## In3As2Sb [P3m1]
SevenNet-l3i5 (machine-learned potential) results
remark: without LO-TO splitting
ω_max(Γ): 194 cm⁻¹

## NbMnCoGa [F-43m]
DFT-PBEsol results
lowest q = 0 optical phonon frequency ν_opt (minus sign if imaginary): 207.0 cm⁻¹

## Zn4HfSiO8 [I-4, #82]
rev-vdW-DF2 results
remark: doubtful: it includes the strain energy of another functional's geometry
E_form: -2.23 eV per atom

## scheelite-type NaTcO4 [I41/a]
DFT-PBEsol results
density ρ: 3.723 g cm⁻³
⟨dNN⟩: 1.847 Å
lattice constant a: 5.328 Å
c-axis lattice parameter: 11.62 Å
average nearest-neighbor distance at the 8-coordinate Na site: 2.563 Å
experimental value: a = 5.295, c = 11.747 Å (single crystal, 100 K, single-crystal X-ray diffraction)

## Li3BaGaTe4 [P-43m, #215]
PET-OMAD-S (machine-learned potential) results
remark: without LO-TO splitting
ω_max(Γ): 346 cm⁻¹

## Na2AgI3 [P-3m1], +1.6% biaxial strain in the (0001) plane
HSE06@PBE results
calculated minimum vertical band gap: 3.595 eV

## ScTaO4 [P21, #4]
DFT (LDA) results
remark: doubtful
hole eff. mass (directional harmonic avg.): 3.240 m_e

## HfZrSn2S8 [Pm], +2% biaxial strain in the (001) plane, other dimensions held
PBE+D3(BJ) results
⟨dNN⟩: 2.557 Å
shortest S nearest-neighbour distance: 2.509 Å
largest S–ligand distance in the first coordination shell: 2.658 Å

## Pb2HfTiO6 [P4/mmm, #123]
DFT-r2SCAN results
remark: doubtful: it includes the strain energy of another functional's geometry
E_form: -2.70 eV per atom

## Ru3Nb2N5 [R-3m]
PET-OMat-S (machine-learned potential) results
remark: without LO-TO splitting
ω_max(Γ): 520 cm⁻¹

## Rb5AuSe3 [P-62m, #189]
DFT-PBE results
elastic stiffness constant C11: 21.94 GPa
elastic stiffness constant C12: 18.03 GPa
elastic stiffness constant C13: 0.63 GPa
elastic stiffness constant C33: 21.20 GPa
elastic stiffness constant C44: -2.09 GPa

## Hf4CN3 [I4/mmm, #139], pressurized to 8 GPa
DFT-r2SCAN results
lattice constant a: 4.498 Å
c-axis lattice parameter: 9.026 Å
density ρ: 13.97 g cm⁻³
⟨dNN⟩: 2.235 Å
shortest Hf nearest-neighbour distance: 2.212 Å
largest Hf–ligand distance in the first coordination shell: 2.301 Å

## H2ZnSO5 [P-1]
DFT (LDA) results
electron effective mass: 0.51 m_e

## Au3Pd2Cu2Al2 [P3m1]
DFT-PBEsol results
lattice constant a: 4.328 Å
c-axis lattice parameter: 8.226 Å
density ρ: 12.25 g cm⁻³
⟨dNN⟩: 2.577 Å
shortest Au nearest-neighbour distance: 2.564 Å
largest Au–ligand distance in the first coordination shell: 3.108 Å

## BeZnO2 [P3m1], -0.75% biaxial strain in the (0001) plane
DFT-PBE results
out-of-plane strain ε⊥ for the (0001) orientation: 0.380 %

## In2O3 [P-3m1, #164]
DFT-r2SCAN results
E_form: -1.68 eV per atom
experimental value: In2O3 (Ia-3): formation enthalpy -930.9 kJ/mol (298 K)

## CuO2 [Fd-3m, #227]
DFT-PBE results
lattice constant a: 8.277 Å
density ρ: 4.477 g cm⁻³
⟨dNN⟩: 1.946 Å
shortest Cu nearest-neighbour distance: 1.946 Å
largest Cu–ligand distance in the first coordination shell: 1.946 Å

## ScInN2 [P4/mmm, #123]
HSEsol results
calculated minimum vertical band gap: 2.182 eV

## auricupride (AuCu3), pressurized to 4 GPa
DFT-PBEsol results
V/N: 12.5 Å³/atom
experimental value: AuCu3 (Pm-3m) at ambient pressure: volume 13.08 Å³/atom (diffraction)

## LiAgB2C2 [P-3m1]
MACE-MPA-0 (machine-learned potential) results
remark: without LO-TO splitting
ω_max(Γ): 684 cm⁻¹

## InGaS2 [P-6m2, #187]
PBE+D3 results
V/N: 24.5 Å³/atom

## CsCdClI2 [Pmmm, #47], (010) biaxial strain, ε = +0.5%
DFT-PBE results
largest Cs–ligand distance in the first coordination shell: 4.509 Å
out-of-plane strain ε⊥ for the (010) orientation: -0.281 %

## cubic Laves phase ZrMo2
DFT-r2SCAN results
V/N: 18.3 Å³/atom
experimental value: volume 18.15 Å³/atom (diffraction)

## MgCdSn2O6 [R3, #146], (0001) biaxial strain, ε = +2%
DFT-PBE results
lattice constant a: 5.564 Å
c-axis lattice parameter: 14.41 Å
density ρ: 6.060 g cm⁻³
⟨dNN⟩: 2.115 Å
shortest Sn nearest-neighbour distance: 2.092 Å
largest Sn–ligand distance in the first coordination shell: 2.168 Å